SevenNet-0 (machine-learned potential) run on trigonal GaB5N5P (P3m1), neutral B-site vacancy (site 1 of 5), 48-atom cell, from the pure elements finished: E_form = -0.21 eV
r²SCAN run on orthorhombic CoPtGeSi (Pmn21) finished: cell length a = 3.493 angstrom, lattice parameter b = 5.334 angstrom, c-axis length = 6.012 angstrom, mass density = 10.52 g/cc, mean NN distance = 2.348 angstrom, minimum nearest-neighbour distance = 2.327 angstrom
r2SCAN+rVV10 run on rucklidgeite (PbBi2Te4) (R-3m) finished: cell length a = 4.442 angstrom, c-axis length = 42.73 angstrom, mass density = 7.747 g/cc, mean NN distance = 3.131 angstrom, average spacing between adjacent layers = 14.24 angstrom [experiment: a = 4.438, c = 41.775 Å (powder X-ray diffraction), density 7.92 g/cm³ (trigonal)]
GGA-PBE run on stishovite (silica), (100) facet, 6.4 Å film finished: theoretical band gap = 4.55 eV [experiment: bulk SiO2 (P42/mnm): optical gap 8.75 eV (single crystal, 290 K, optical absorption threshold)]